Simulation summary

[LDA] tetragonal CClN (space group I4mm), under 6 GPa: atomic volume = 15.7 Å3/atom [experiment: CClN (Pmmn) at ambient pressure: volume = 21.63 Å³/atom (diffraction)]
[LDA] CsCl-type PbTe, under 3 GPa: atomic volume = 27.4 Å3/atom [experiment: PbTe (Fm-3m) at ambient pressure: volume = 33.60 Å³/atom (diffraction)]
[PBEsol] tetragonal Ti₅ZnCd₂ (space group I4/mmm): atomic volume = 16.7 Å3/atom
[r2SCAN+rVV10] tetragonal CO₂ (space group P4₂/mnm), under 6 GPa: atomic volume = 10.6 Å3/atom [experiment: CO2 (Pa-3) at ambient pressure: volume = 14.82 Å³/atom (150 K, diffraction)]